Computed values

DFT-PBEsol gives CdSiN$_2$ in No. 122 (biaxial ε$_∥$ = +2.4%, (001) plane) a volume of 12 A^3/atom. optPBE-vdW predicts that LaYSn$_2$ in No. 38 has a volume of 30 A^3/atom. DFT-PBEsol gives Pb$_3$ZnSn$_2$Te$_6$ in No. 38 a formation enthalpy of -0.3 eV atom⁻¹. rVV10 predicts that HRhS$_2$ in No. 31 (biaxial ε$_∥$ = -2%, (010) plane) has a volume of 16 A^3/atom. DFT-PBEsol gives In$_2$SbAsS$_6$ in No. 31 (remark: without LO-TO splitting) a highest optical phonon frequency at Γ of 370 1/cm. GW (G0W0 from PBE) predicts that WO3 in P4/nmm (+1.5% shear strain between [001] and [110]) has a calculated energy band gap of 1.6 eV. In experiments on unstrained WO3 (monoclinic, P21/c), the band gap is 2.61 eV (powder, UV-vis diffuse reflectance). hybrid DFT (HSE06) predicts that Sr2ZnO3 in Immm has a volume of 15 A^3/atom. DFT-PBEsol predicts that CoZn$_3$Te$_4$ in No. 111 has a bulk elastic modulus of 52 GPa. DFT (r2SCAN) gives MgZnS$_2$ in No. 122 a formation enthalpy of -1.3 eV atom⁻¹. DFT (r2SCAN) predicts that Rh$_3$AsP in No. 24 has a lowest zone-center optical phonon frequency (negative if imaginary) of -35.06 1/cm. DFT-PBEsol predicts that theta-Al2O3 in C2/m (-2% biaxial strain in the (001) plane) has a total (electronic + ionic) dielectric constant of 9. Experiment gives unstrained Al2O3 (phase not stated) a static permittivity of 10 (alumina). DFT-PBEsol gives MgV$_2$Te$_4$ in No. 12 (remark: doubtful: the gap is so narrow that the bands may be crossed or inverted) a calculated energy band gap of 0.1 eV. DFT-PBEsol gives K2Ca2PAs in P4mm a formation enthalpy of -0.8 eV atom⁻¹. DFT-PBEsol gives SrYAuS$_3$ in No. 63 (remark: doubtful) an electron band mass of 0.27 m_0. DFT (LDA) predicts that Ta$_3$RuCd$_2$ in No. 123 has a volume of 17 A^3/atom. DFT (LDA) predicts that YZn3Ru2 in Cmmm (remark: doubtful: it includes the strain energy of another functional's geometry) has a formation enthalpy of -0.2 eV atom⁻¹.